Computed values

1. KLaSi₄ (space group Pmmm, No. 47), +1% isotropic strain within the (100) plane: GGA-PBE density of electronic states g(E) within roughly 0.2 eV on either side of the Fermi level 0.443 states/eV per atom, direction-averaged in-plane stress σ_ip (positive for tension) 0.792 GPa
2. FeI2, sheet, +0.5% biaxial strain in its plane: GGA-PBEsol (remark: not the ground state) density of electronic states g(E) within roughly 0.2 eV on either side of the Fermi level 1.028 states/eV per atom, spin polarization near E_F -98.75 %, maximum site-projected spin moment 3.281 Bohr magnetons, ΔE vs. the undeformed cell 0.210 meV per atom, average in-plane stress (tensile positive) 0.232 N/m
3. TiReS3Se (space group P3m1): LDA (VWN) density of electronic states g(E) within roughly 0.2 eV on either side of the Fermi level 0.643 states/eV per atom
4. Y₂RhZn (space group P4/mmm, No. 123), +3% isotropic strain within the (001) plane: r²SCAN (remark: doubtful) density of electronic states g(E) within roughly 0.2 eV on either side of the Fermi level 0.679 states/eV per atom, Fermi-surface average of v_F 5.098 10⁵ m/s
5. TaWMo2P4 (space group Pmm2), +1.6% biaxial strain in the (001) plane: revPBE+SOC density of electronic states g(E) within roughly 0.2 eV on either side of the Fermi level 0.390 states/eV per atom
6. Ni₂GeSi (space group Pmn2₁, No. 31), +2% isotropic strain within the (010) plane: SCAN density of electronic states g(E) within roughly 0.2 eV on either side of the Fermi level 0.274 states/eV per atom
7. HfTiS₂Se₂, two-dimensional structure, uniaxial ε = +1.6% along the shortest lattice translation: PBEsol+SOC density of electronic states g(E) within roughly 0.2 eV on either side of the Fermi level 0.090 states/eV per atom
8. HgZn₂Sn (space group F-43m, No. 216), under 3 GPa: GGA-PBE (remark: doubtful) density of electronic states g(E) within roughly 0.2 eV on either side of the Fermi level 0.354 states/eV per atom
9. ZrTiN₂ (space group R-3m, No. 166): GGA-PBEsol density of electronic states g(E) within roughly 0.2 eV on either side of the Fermi level 0.388 states/eV per atom
10. HgSbSe2 (space group R-3m): WC density of electronic states g(E) within roughly 0.2 eV on either side of the Fermi level 0.475 states/eV per atom, Fermi-surface average of v_F 7.344 10⁵ m/s
11. 1T'-tantalum ditelluride (space group C2/m, No. 12), uniaxial [100] strain of -4.5%, laterally clamped: PBE+D3(BJ) density of electronic states g(E) within roughly 0.2 eV on either side of the Fermi level 0.342 states/eV per atom, σ (uniaxial, tension positive) -4.734 GPa
12. Ge₇C (space group P3m1, No. 156): GGA-PBE density of electronic states g(E) within roughly 0.2 eV on either side of the Fermi level 0.073 states/eV per atom
13. Nb₄P₂O (space group P-6m2, No. 187): GGA-PBE density of electronic states g(E) within roughly 0.2 eV on either side of the Fermi level 0.456 states/eV per atom
14. Ta₂Co (space group I4/mcm, No. 140): revPBE density of electronic states g(E) within roughly 0.2 eV on either side of the Fermi level 0.878 states/eV per atom
15. RhNiCu (space group P3m1, No. 156): DFT-LDA density of electronic states g(E) within roughly 0.2 eV on either side of the Fermi level 1.269 states/eV per atom, Fermi-surface average of v_F 2.804 10⁵ m/s, spin polarization near E_F -31.09 %, maximum site-projected spin moment 0.671 Bohr magnetons
16. YPb₂PS₆ (space group Fm-3m, No. 225): GGA-PBEsol density of electronic states g(E) within roughly 0.2 eV on either side of the Fermi level 0.356 states/eV per atom
17. Ta₂Nb₂C₂TeS (space group Pmm2, No. 25), uniaxial strain ∥ [010]: +1%: GGA-PBE density of electronic states g(E) within roughly 0.2 eV on either side of the Fermi level 0.347 states/eV per atom, ΔE vs. the undeformed cell 1.084 meV per atom, σ (uniaxial, tension positive) 2.708 GPa
18. double perovskite Ba₂FeWO₆ (space group Fm-3m, No. 225): r²SCAN density of electronic states g(E) within roughly 0.2 eV on either side of the Fermi level 0.206 states/eV per atom, spin polarization near E_F -100 %, maximum site-projected spin moment 3.812 Bohr magnetons [measured: Ba2FeWO6 (I4/m): ordered moment = 3.49 μB (for Fe, 10 K, neutron powder diffraction)]
19. Mo₂Ti₂Si₃Ge (space group Pm, No. 6): DFT-LDA density of electronic states g(E) within roughly 0.2 eV on either side of the Fermi level 0.489 states/eV per atom
20. Re2AlB2 (space group Cmmm): AM05 density of electronic states g(E) within roughly 0.2 eV on either side of the Fermi level 0.308 states/eV per atom
21. fluorite-type cobalt disilicide (space group Fm-3m, No. 225), under 6 GPa: r²SCAN density of electronic states g(E) within roughly 0.2 eV on either side of the Fermi level 0.310 states/eV per atom, Fermi-surface average of v_F 8.081 10⁵ m/s, melting temperature T_m 1983 K [measured: CoSi2 (Fm-3m) at ambient pressure: melting point = 1599 K]
22. Zr₂Ag (space group I4/mmm, No. 139), under 4.5 GPa: WC density of electronic states g(E) within roughly 0.2 eV on either side of the Fermi level 0.687 states/eV per atom, Fermi-surface average of v_F 4.094 10⁵ m/s
23. TaMoSe₂Te₂ (space group P3m1, No. 156): rev-vdW-DF2 density of electronic states g(E) within roughly 0.2 eV on either side of the Fermi level 0.521 states/eV per atom
24. ZnSbBiS (space group P4/nmm), at 3 GPa: GGA-PBEsol density of electronic states g(E) within roughly 0.2 eV on either side of the Fermi level 0.176 states/eV per atom
25. bcc Sn (space group Im-3m): GGA-PBE density of electronic states g(E) within roughly 0.2 eV on either side of the Fermi level 0.571 states/eV per atom, Fermi-surface average of v_F 14.97 10⁵ m/s, elastic tensor component C11 32.33 GPa, elastic tensor component C12 51.49 GPa, elastic tensor component C44 13.63 GPa
26. Sn₃Sb₂ (space group Pn-3m, No. 224), -1% isotropic strain within the (001) plane: GGA-PBEsol (remark: doubtful: the k-mesh, or the interpolation on it, may be too coarse) density of electronic states g(E) within roughly 0.2 eV on either side of the Fermi level 0.326 states/eV per atom
27. TiNbN2 (space group C2/m): AM05 density of electronic states g(E) within roughly 0.2 eV on either side of the Fermi level 0.408 states/eV per atom
28. MnNi₂Ge (space group Fm-3m, No. 225), using the MnNi₂Sb cell parameters: r²SCAN density of electronic states g(E) within roughly 0.2 eV on either side of the Fermi level 0.714 states/eV per atom, Fermi-surface average of v_F 4.074 10⁵ m/s, spin polarization near E_F -38.94 %, elastic tensor component C11 72.47 GPa, elastic tensor component C12 84.77 GPa, elastic tensor component C44 28.44 GPa
29. Ba₂RuTaO₆ (space group P4/mmm, No. 123): MS2 density of electronic states g(E) within roughly 0.2 eV on either side of the Fermi level 0.205 states/eV per atom, spin polarization near E_F -70.64 %, maximum site-projected spin moment 0.792 Bohr magnetons
30. YNbCoAu (space group Amm2, No. 38), uniaxial strain ∥ [001]: +0.75%: r²SCAN density of electronic states g(E) within roughly 0.2 eV on either side of the Fermi level 0.462 states/eV per atom, Fermi-surface average of v_F 3.846 10⁵ m/s, ΔE vs. the undeformed cell 0.071 meV per atom, σ (uniaxial, tension positive) 0.299 GPa
31. AuCu3-type YIn3 (space group Pm-3m): WC density of electronic states g(E) within roughly 0.2 eV on either side of the Fermi level 0.441 states/eV per atom, Fermi-surface average of v_F 7.316 10⁵ m/s
32. VTaCSi (space group R3m), +2% uniaxial strain along [0001]: LAK density of electronic states g(E) within roughly 0.2 eV on either side of the Fermi level 0.882 states/eV per atom, Fermi-surface average of v_F 3.466 10⁵ m/s